Computed values

1. Ge2InGaTe5 in No. 156, biaxial ε_∥ = -2%, (0001) plane: rev-vdW-DF2 a 4.117 Å, lattice parameter c 16.98 Å, density ρ 6.448 g/cm³, average nearest-neighbor distance ⟨d_NN⟩ 2.868 Å, shortest center-to-vertex distance in the Ge coordination polyhedron 2.887 Å, d_max from Ge to its first coordination shell 3.011 Å
2. PF5 in P63/mmc: r2SCAN+D3(BJ) (remark: doubtful) a 5.380 Å, lattice parameter c 5.937 Å; vs experimental value: a = 5.563, c = 6.176 Å (hexagonal, frozen solid)
3. cubic Cs3AlF6 in Fm-3m, +0.5% uniaxial strain along [110]: r²SCAN frequency of the lowest Γ-point optical mode (negative values denote imaginary frequencies) -36.08 cm⁻¹, average ε_∞ 2.207, n_∞ (orientational average) 1.486
4. Be3CdS3Se in No. 160: r²SCAN volume 17.5 Å³/atom
5. CoAuCuIn in No. 216, biaxial ε_∥ = -3.6%, (110) plane: LDA magnetic moment per atom 0.07 μB per atom
6. NaH2AlCO5 in No. 74, -2% strain applied along the [001] axis: GGA-PBEsol a 5.600 Å, lattice parameter b 6.836 Å, lattice parameter c 10.06 Å, density ρ 2.482 g/cm³, average nearest-neighbor distance ⟨d_NN⟩ 1.337 Å, shortest center-to-vertex distance in the Na coordination polyhedron 2.316 Å; vs experimental value: NaH2AlCO5 (Imma): a = 5.585, b = 6.759, c = 10.425 Å (diffraction, on the paper's own axes); unstrained NaH2AlCO5 (Imma): density 2.4 g/cm³ (printed as relative density)
7. WTiO4 in No. 65, applied [100]–[010] shear of +2.4%: GGA-PBE N(E) within ~0.2 eV of E_F 0.628 states/eV per atom, E(ε) − E(0) 0.967 meV atom⁻¹, τ 1.176 GPa
8. BaCrO2 in No. 123: GGA-PBE ΔE_f -2.04 eV per atom
9. cubic perovskite CsCdF3 in No. 221: r2SCAN0 calculated energy gap 6.69 eV
10. IrNiSi2 in No. 99: r²SCAN N(E) within ~0.2 eV of E_F 0.367 states/eV per atom, Fermi-surface average of v_F 4.755 10⁵ m/s
11. SiSn in P63/mmc: GGA-PBE N(E) within ~0.2 eV of E_F 0.522 states/eV per atom, Fermi-surface average of v_F 9.463 10⁵ m/s, energy relative to the P2/c phase 104.8 meV atom⁻¹
12. ScGaO3 in No. 161, in the unit cell of InGaO3: RPBE calculated E_g (direct) 3.243 eV
13. HfNbO4 in No. 12: MACE-MPA-0 (machine-learned potential) volume 13.6 Å³/atom
14. Ag3ScF2Cl4 in No. 139: GGA-PBE harmonic average of the effective mass of holes over crystal directions 2.200 m₀
15. ordered GeSe0.5Te0.5, sheet, ε_biax = +0.5% in plane: LDA (remark: doubtful) average electron effective mass 0.16 m₀
16. BaPbO2 in No. 123: r²SCAN (remark: without LO-TO splitting) highest Γ-point phonon frequency 299 cm⁻¹
17. Ru3Ir2Co in No. 12, biaxial ε_∥ = +1%, (100) plane: PET-OMat-S (machine-learned potential) volume 13.8 Å³/atom
18. Ti7IrSi8 in No. 6: MACE-MPA-0 (machine-learned potential) bulk modulus B 145 GPa
19. ScGaN2 in P4/mmm: GGA-PBE ΔE_f -0.87 eV per atom
20. half-Heusler NbFeSb: PBEsol+U volume 16.8 Å³/atom
21. Fe3CoNi3 in No. 8: EAM (force field) volume 11.2 Å³/atom
22. LiRhIn2 in No. 225: vdW-DF ΔE_f -0.34 eV per atom
23. CdSn5O6 in No. 35: LDA ΔE_f -1.31 eV per atom
24. Hf2SeSCl4 in No. 123: rev-vdW-DF2 ΔE_f -1.49 eV per atom
25. Pt4S4Te3Se, sheet: HSE (remark: doubtful) ionization potential (IP) 5.39 eV
26. ZrPtSn in No. 216: PET-OMat-S (machine-learned potential) volume 21.9 Å³/atom
27. Sn2C3Si3 in No. 160: PET-OMAD-S (machine-learned potential) (remark: without LO-TO splitting) highest Γ-point phonon frequency 807 cm⁻¹
28. ordered LiCl0.75Br0.25 in No. 123: PET-MAD-S 1.6 (machine-learned potential) ΔE_f -1.71 eV per atom
29. RuWN2 in No. 156: PET-OMat-S (machine-learned potential) ΔE_f 0.06 eV per atom
30. TiSn2O6 in C2: r²SCAN ΔE_f -2.28 eV per atom
31. Ti4CN3 in Pmmm: PET-MAD-S 1.6 (machine-learned potential) frequency of the lowest Γ-point optical mode (negative values denote imaginary frequencies) 187.3 cm⁻¹
32. ScVAs2Cl2 in No. 6: PBE+D3(BJ) (remark: doubtful) harmonic average of the effective mass of holes over crystal directions 1.610 m₀